crystal  space group  case  method  remark  result  experimental value
CaBO3  P1, #1  -  hybrid DFT (HSE06)  -  theoretical Eg (direct) 6.561 eV  -
Sc3InAl2N6  P3m1, #156  -  DFT (r2SCAN)  -  electron effective mass 0.46 mₑ  -
MgIr3  Imm2  -2.25% biaxial strain in the (001) plane, other dimensions held  DFT (r2SCAN)  -  electronic density of states near the Fermi level (within about 0.2 eV) 0.411 states/eV per atom; mean magnitude of the group velocity on the Fermi surface 6.237 10⁵ m/s; E(ε) − E(0) 31.05 meV per atom; ⟨σ∥⟩ (tension positive) -16.41 GPa  -
BaInSb  P3m1, #156  -  DFT (r2SCAN)  -  enthalpy of formation -0.85 eV per atom  -
Co2IrSi3  P4/mmm, #123  -  DFT (PBEsol)  -  electronic density of states near the Fermi level (within about 0.2 eV) 0.703 states/eV per atom; shear modulus (VRH average) 56.30 GPa; Young's modulus (Voigt–Reuss–Hill average) 156.9 GPa; single-crystal elastic constant C11 305.0 GPa; single-crystal elastic constant C12 204.0 GPa; single-crystal elastic constant C13 225.8 GPa  -
NaAlAsH  P63mc, #186  at p = 9 GPa  DFT (PBEsol)  -  lowest Γ-point phonon frequency excluding acoustic modes (imaginary reported as negative) 86.98 cm⁻¹; average ε∞ 7.164; orientationally averaged refractive index in the long-wavelength limit 2.677; optical anisotropy Δn (ne − no) -0.406  -
Pt2Co4AlGa5  I4/mmm, #139  -  optPBE-vdW  -  volume per atom 13.1 Å³/atom  -
VNIBr3  P-1, #2  -  mBEEF  doubtful: it includes the strain energy of another functional's geometry  enthalpy of formation -0.55 eV per atom  -
HfAg2  P4/nmm, #129  -  BLYP  -  volume per atom 20.5 Å³/atom  -
Mg2RuSn  P63/mmc, #194  in the unit cell of Mg2RuGa  vdW-DF2  -  electronic density of states near the Fermi level (within about 0.2 eV) 0.608 states/eV per atom  -
CoSnCl5F  P1, #1  at p = 1 GPa  HISS  -  highest spin magnetic moment among all atomic sites 2.711 Bohr magnetons  -
Sr2LaRuO6  P-1, #2  -  hybrid DFT (HSE06)  not the ground state  total magnetic moment per atom 0.30 Bohr magnetons per atom  -
Al4SbBi3  P-43m, #215  -  rSCAN  -  theoretical Eg (direct) 0.487 eV  -
YCuTeS  Cm, #8  -  DFT (r2SCAN)  -  volume per atom 24.0 Å³/atom  -
D019 trititanium aluminide  -  -  OFR2  doubtful: it includes the strain energy of another functional's geometry  enthalpy of formation -0.29 eV per atom  formation enthalpy = -100 kJ/mol
Ta2Nb2Co  I4/mmm  -  DFT (r2SCAN)  -  theoretical bandgap 0.00 eV  -
HfTiNb8  Cmmm  +1.5% biaxial strain in the (010) plane  DFT (PBEsol)  -  volume per atom 17.9 Å³/atom  -
CsScS2  P63/mmc  -1.5% uniaxial strain along [1-100]  rVV10  -  E(ε) − E(0) 1.339 meV per atom; uniaxial stress (tension positive) -1.101 GPa  -
LaHBrI  P63mc, #186  -  r²SCAN+rVV10  -  enthalpy of formation -1.85 eV per atom  -
Tl2CdZnF6  P4/mmm, #123  at p = 2 GPa  PBEsol+U  -  theoretical Eg (direct) 3.710 eV  -
Sc2PtCuAl4  Amm2, #38  -  TM  -  electronic density of states near the Fermi level (within about 0.2 eV) 0.300 states/eV per atom  -
GaO  Immm  -  SCAN  -  enthalpy of formation -1.70 eV per atom  -
ScAuTe2  R3m, #160  -  DFT (PBEsol)  -  density 7.332 g/cc; average nearest-neighbour interatomic distance 2.745 Å; unit cell dimension a 4.283 Å; cell parameter along the c axis 21.26 Å; Au-site bond length averaged over the 5 nearest neighbours 2.772 Å  -
Ge2Si  I4/mcm, #140  -  hybrid DFT (HSE06)  -  lowest Γ-point phonon frequency excluding acoustic modes (imaginary reported as negative) -75.75 cm⁻¹  -